{"formula": "CdCl2", "sg": "R-3m", "xc": "optB88-vdW", "volume [Å³/atom]": 25.3, "experimental value": "volume = 24.94 Å³/atom (diffraction)"}
{"formula": "TaNb2WC4", "sg": "R3m", "xc": "HSE12s", "computed band gap [eV]": 0.00}
{"formula": "triclinic Fe2P2N3Br3", "sg": "P1", "xc": "MS0", "computed band gap [eV]": 0.95}
{"formula": "C12H4F4Cl2Se2", "sg": "P-1", "xc": "r2SCAN+D3(BJ)-ATM", "lowest optical phonon at the zone centre (negative if imaginary) [cm⁻¹]": 26.40, "mean electronic relative permittivity": 3.302, "long-wavelength refractive index (mean over directions)": 1.817}
{"formula": "tetragonal ordered Ta0.5Nb0.5CoAl2", "sg": "P-4m2", "xc": "DFT (r2SCAN)", "computed band gap [eV]": 0.00}
{"formula": "monoclinic ordered In0.375Ga0.5Al0.125P", "sg": "Pm", "xc": "DFT (LDA)", "remark": "doubtful: it includes the strain energy of another functional's geometry", "energy of formation [eV/atom]": -0.32}
{"formula": "rhombohedral ordered In0.375Al0.625Sb0.875As0.125", "sg": "R3m", "xc": "hybrid DFT (HSE06)", "computed smallest direct gap [eV]": 0.396}
{"formula": "trigonal AuNaKFrTe2", "sg": "P3m1", "xc": "BEEF-vdW", "volume [Å³/atom]": 38.9}
{"formula": "orthorhombic In2BSbAs2", "sg": "Imm2", "xc": "PET-MAD-S 1.6 (machine-learned potential)", "volume [Å³/atom]": 24.6}
{"formula": "triclinic C24H10F24N10Co2", "sg": "P-1", "xc": "r2SCAN+rVV10", "lowest optical phonon at the zone centre (negative if imaginary) [cm⁻¹]": 30.47}
{"formula": "tetragonal Bi2MnSr", "sg": "I-4m2", "xc": "DFT-PBEsol", "lattice constant a [Å]": 4.503, "lattice constant c [Å]": 22.36, "density [g/cm³]": 8.213, "mean distance to the nearest neighbour [Å]": 3.046, "shortest distance from Mn to its first shell of neighbours [Å]": 2.781, "longest distance from Mn to its first shell of neighbours [Å]": 2.781}
{"formula": "orthorhombic Co5Si", "sg": "Cmmm", "case": "spins ferromagnetic", "xc": "AM05", "density of states within about 0.4 eV of the Fermi level [states/eV per atom]": 1.355, "spin polarisation near the Fermi level [%]": -26.75, "largest spin moment on one atom [μB]": 1.198}
{"formula": "monoclinic ordered WReS3.5Te0.5", "sg": "Pm", "xc": "rVV10", "bulk modulus [GPa]": 49}
{"formula": "hexagonal SnGaFeZr6", "sg": "P-6", "case": "-3% biaxial strain in the (0001) plane", "xc": "PET-OMAD-S (machine-learned potential)", "volume [Å³/atom]": 19.7}
{"formula": "tetragonal ordered SnCd0.5Zn0.5Se2", "sg": "I-42m", "xc": "hybrid DFT (HSE06)", "remark": "doubtful: it includes the strain energy of another functional's geometry", "energy of formation [eV/atom]": -0.40}
{"formula": "hexagonal SnTi3", "case": "-1% biaxial strain in the (0001) plane", "xc": "DFT-PBEsol", "remark": "doubtful: the average over energy may be far from the value at the Fermi level itself, and can even change the other way", "density of states within about 0.2 eV of the Fermi level [states/eV per atom]": 1.067}